Calculated properties

As measured, Fe3O4 (Fd-3m) has a volume of 10.56 Å³/atom (diffraction). r2SCAN+U predicts that Fe3O4 [Imma] has an atomic volume of 10.7 Å3/atom.
r²SCAN gives TiFeBe2Ge [I4/mmm] a maximum on-site magnetic moment of 2.64 μ_B, a magnetization of 0.46 T, a magnitude of the spin polarisation P at the Fermi energy of 21 % and an energy change from FM to the most stable non-FM ordering of 1 meV per magnetic atom.
r2SCAN+rVV10 predicts that tetragonal AsLaYb [I4/mmm] has an atomic volume of 26.8 Å3/atom.
r2SCAN+U predicts that hexagonal NiO [P6_3/mmc] has a largest altermagnetic band splitting of 0.52 eV, an average altermagnetic spin splitting of 0.111 eV and a stabilization energy of the best altermagnetic state over the best non-altermagnetic state of 36.0 meV per magnetic atom.
r2SCAN+rVV10 predicts that Ba2SnOS3 [Ama2] has an E_form of -1.84 eV/atom.
GGA-PBE gives rhombohedral Fe3GaZr2 [R-3m] a crystal density of 7.78 g cm⁻³, an energy relative to competing phases of 23 meV per atom, a cohesive energy Ec of 5.33 eV/atom and a density of states at the Fermi energy of 0.70 per eV per atom.
GGA-PBE predicts that cinnabar HgTe [P3_121] has a net spin moment of 0.00 μB per atom.
Measurements on Mg2O4Sn (spinel, Fd-3m) find a density of 4.864 g/cm³ (X-ray density). r²SCAN gives inverse spinel Mg2O4Sn [Imma] a crystal density of 4.76 g cm⁻³, an energy relative to competing phases of 10 meV per atom and a cohesive energy Ec of 5.08 eV/atom.